DFT results

vdW-DF3-opt1 run on HfRhPtSi (I-4m2) finished: V/N = 15.3 Å^3/atom
WC run on Pb3Mg2 (R-3m, #166) finished: near-Fermi-level density of states (DOS, window half-width ≈ 0.2 eV) = 0.504 states/eV per atom
MACE-MPA-0 (machine-learned potential) run on ZrGeO4 (I41md, #109) (remark: without LO-TO splitting) finished: highest Γ-point phonon frequency = 766 cm⁻¹ [measured: ZrGeO4 (I41/a): highest zone-centre phonon = 802 cm⁻¹ (powder, Raman spectroscopy)]
OFR2 run on CoAuNa2O4 (Cm, #8), under biaxial strain of +0.75% in the (100) plane finished: maximum site-projected spin moment = 1.562 μB
PBEsol run on Al3MoSc2 (R-3m, #166) finished: V/N = 17.7 Å^3/atom
HSE06 run on GaPtGe (F-43m, #216) finished: elastic stiffness coefficient c44 = 31.43 GPa, Poisson's ratio (Voigt–Reuss–Hill average) = 0.405, polycrystalline P-wave velocity = 3.976 km s⁻¹, aggregate shear-wave velocity V_S = 1.591 km s⁻¹, elastic Debye temperature θ_D = 205.8 K
r2SCAN run on ordered Ti0.2Zr0.8 (R-3m, #166) finished: ρ_0λ along c = 8.499 10⁻¹⁶ Ω m²
LDA (VWN) run on ZnCuAg2 (C2/m, #12) finished: near-Fermi-level density of states (DOS, window half-width ≈ 0.2 eV) = 0.261 states/eV per atom, mean magnitude of the group velocity on the Fermi surface = 11.34 10⁵ m/s
HSE06 run on Ni3MnS4 (P-43m, #215) finished: Poisson's ratio (Voigt–Reuss–Hill average) = 0.311, polycrystalline P-wave velocity = 5.165 km s⁻¹, aggregate shear-wave velocity V_S = 2.704 km s⁻¹, elastic Debye temperature θ_D = 353.1 K
r2SCAN run on Ge4RuP4 (P1, #1), under biaxial strain of -1.5% in the (001) plane finished: V/N = 17.8 Å^3/atom
WC run on Ag4Pd2Ba (I4/mmm, #139) finished: near-Fermi-level density of states (DOS, window half-width ≈ 0.2 eV) = 0.341 states/eV per atom
PBEsol run on ordered Zr0.25Ti0.75AuAl (C2/m, #12) finished: V/N = 16.4 Å^3/atom